Calculated properties

Within DFT-r2SCAN, GaB$_4$As$_3$P$_2$ [R3m] is found to have a calculated bandgap energy of 0.00 eV. alpha-V2O5 [Pmmn] was studied in DFT-r2SCAN, where its calculated lowest direct bandgap equals 2.321 eV. Measurements on it find a smallest direct gap of 2.3 eV (powder, diffuse reflectance). HfMoSe3Te [P3m1, No. 156] was studied in rVV10, where its crystal density equals 7.176 g/cm³, its mean NN distance equals 2.676 angstrom, its cell length a equals 3.659 angstrom, its c equals 12.75 angstrom and its mean Mo-site bond distance (CN = 6) equals 2.707 angstrom. Within DFT-r2SCAN, LiBa$_2$AuAs$_2$ [P$\bar{6}$m2] is found to have a K$_0$ of 48 GPa. Ti$_5$W$_4$Al [P4/mmm] was studied in optB86b-vdW, where its average DOS within approximately ±0.2 eV of the Fermi level equals 1.249 states/eV per atom. Ni7Cu2 [C2/m] was studied in BEEF-vdW, where its V/N equals 11.3 Å^3/atom. TlSr$_2$BiO$_5$ [Immm] was studied in DFT-HSE06, where its V/N equals 17.2 Å^3/atom. Within PBEsol0, LiYTi2O6 [R3] (-0.5% uniaxial strain along [11-20]) is found to have a calculated lowest direct bandgap of 5.589 eV.